Simulation summary

Cs2AgCuCl6 (space group Fm-3m) was studied in r2SCAN+rVV10, where its density ρ equals 4.33 g/cc, its cohesive energy equals 3.11 eV atom⁻¹ and its DOS at EF equals 0.285 per eV per atom.
Within PBE, SrLa2Au3Te3 (space group P-62m) is found to have a density ρ of 8.32 g/cc, a cohesive energy of 3.95 eV atom⁻¹ and a DOS at EF of 0.37 per eV per atom.
In the lab, MnP (Pnma) shows a volume of 12.34 Å³/atom (diffraction). Within PBE, orthorhombic MnP (space group Pnma) is found to have a volume per atom of 12 Å³ per atom.
In experiments on NiIn (P6/mmm), the formation enthalpy is -47.35 kJ/mol (298.15 K, experimental value quoted from Schmid). delta-NiIn (space group Pm-3m) was studied in r2SCAN, where its formation energy per atom equals -0.1 eV atom⁻¹.
RbYO2 (space group P6_3/mmc) was studied in r2SCAN, where its formation energy per atom equals -3.0 eV atom⁻¹.
ScPd2Si2 (space group I4/mmm) was studied in r2SCAN, where its density ρ equals 6.52 g/cc, its energy above the lowest-energy combination of other phases equals -12 meV atom⁻¹, its cohesive energy equals 5.16 eV atom⁻¹ and its DOS at EF equals 0.51 per eV per atom.
KSmS2 (space group R-3m) was studied in HSE06 (remark: 4f levels left out), where its theoretical bandgap equals 3.1 eV.
Within HSE06, AgGaAl2O5 (space group P3m1) is found to have a formation energy per atom of -2.3 eV atom⁻¹.
When BeAl2O4 (Pnma) is measured, the volume is 8.14 Å³/atom (diffraction). Within HSE06, BeAl2O4 (space group R-3m) is found to have a volume per atom of 8 Å³ per atom.
When Li2ThN2 (P-3) is measured, the volume is 13.11 Å³/atom (diffraction). Li2ThN2 (space group P-3m1) was studied in r2SCAN, where its volume per atom equals 13 Å³ per atom.
NdMg3 (space group P6_3/mmc) was studied in PBE, where its elastic shear modulus equals 11 GPa and its Young's modulus E equals 31 GPa.
Within r2SCAN+U, LuVF6 (space group Imma) is found to have a formation energy per atom of -3.7 eV atom⁻¹.
Within r2SCAN+U, CoMnO2 (space group Pmc2_1) is found to have a formation energy per atom of -1.6 eV atom⁻¹.
Within r2SCAN+rVV10, Cr2S2Cl (space group Pnma) is found to have a density ρ of 3.67 g/cc, an energy above the lowest-energy combination of other phases of 38 meV atom⁻¹, a cohesive energy of 4.11 eV atom⁻¹ and a DOS at EF of 0.46 per eV per atom.
Within PBE+U, NaCrCl3 (space group Cc) is found to have a largest atomic magnetic moment of 3.46 Bohr magnetons, a net magnetization of 0.39 T and an E(lowest non-FM order) − E(FM) of 6 meV per magnetic atom.
Sr2Ca2Mn3O9 (space group Imm2) was studied in r2SCAN, where its E(lowest non-FM order) − E(FM) equals -151.1 meV per magnetic atom.
RbCo4O8 (space group I4/m) was studied in r2SCAN, where its volume per atom equals 10 Å³ per atom.
Within r2SCAN+rVV10, NaH2P3O6F6 (space group Cc) is found to have a density ρ of 2.15 g/cc and a cohesive energy of 4.54 eV atom⁻¹.
Within r2SCAN+rVV10, SrTh2O2N2 (space group R-3m) is found to have a density ρ of 8.81 g/cc, an energy above the lowest-energy combination of other phases of 46 meV atom⁻¹ and a cohesive energy of 6.96 eV atom⁻¹.
Within r2SCAN, Na2TiIrO6 (space group P2_1/c) is found to have a largest atomic magnetic moment of 0.89 Bohr magnetons, a net magnetization of 0.00 T, a modulus of the electron spin polarization P(EF) of 0.0 % and an E(lowest non-FM order) − E(FM) of -130.6 meV per magnetic atom.
Within r2SCAN+rVV10, Co2VO4 (space group Fd-3m) is found to have a formation energy per atom of -1.8 eV atom⁻¹.
Within PBE, Ta4WB4 (space group Immm) is found to have a density ρ of 14.73 g/cc, a cohesive energy of 8.05 eV atom⁻¹ and a DOS at EF of 0.24 per eV per atom.
RbCoFe3O7 (space group P3) was studied in r2SCAN+U, where its density ρ equals 4.44 g/cc and its energy above the lowest-energy combination of other phases equals 32 meV atom⁻¹.
Within r2SCAN, wurtzite BP is found to have a magnetization M of 0.0 Bohr magnetons per atom.
Within AFQMC on cohesion (with the RPA's size correction), NaBeN (space group Cmce) is found to have an AFQMC atomization energy per atom of 3.89 eV atom⁻¹ and a correlation share of E_coh of 37 %.
Within r2SCAN, Sr(O2)2 (space group Immm) is found to have a formation energy per atom of -1.1 eV atom⁻¹.
Within HSEsol, La3SbSe3 (space group P2_13) is found to have a theoretical bandgap of 1.2 eV.
CsCr2F6 (space group Fd-3m) was studied in PBE, where its volume per atom equals 17 Å³ per atom.
Within r2SCAN+U, CrPaF7 (space group Imma) is found to have a density ρ of 4.19 g/cc, an energy above the lowest-energy combination of other phases of 96 meV atom⁻¹ and a DOS at EF of 0.53 per eV per atom.
Within r2SCAN+rVV10, RbCdF3 (space group Pm-3m) is found to have a formation energy per atom of -2.7 eV atom⁻¹.
Within r2SCAN, Li3CuF6 (space group R3) is found to have a volume per atom of 10 Å³ per atom.
Within vdW-DF3-opt2, Ca2ReAlP2 (space group Ibam) is found to have a density ρ of 5.39 g/cc and a DOS at EF of 0.786 per eV per atom.